Task: estimate the r²SCAN result for NaFeS3 (R-3) (-1% biaxial strain in the (0001) plane).
Answer: E_strain 1.690 meV per atom and mean in-plane stress (negative in compression) -1.442 GPa

Q: What does PET-MAD-S 1.6 (machine-learned potential) give for zinc-blende CdS (F-43m)?
A: The cell volume per atom is 25.4 Å^3/atom.
In experiments on it, the volume is 24.81 Å³/atom (diffraction).

Q: What does GGA-PBEsol give for GaYZn (P6₃mc) (at 4 GPa)?
A: The cell volume per atom is 18.5 Å^3/atom.

Task: estimate the GGA-PBEsol result for GaNiPd (P4/nmm).
Answer: C33 256.3 GPa, C44 35.51 GPa, unscreened plasma energy averaged over polarisation directions 5.230 eV, free-carrier plasma energy in the ab plane 5.377 eV, Drude plasma energy ħω_p along the c axis 4.925 eV and mean ρ0 × λ over crystal directions 9.584 10⁻¹⁶ Ω m²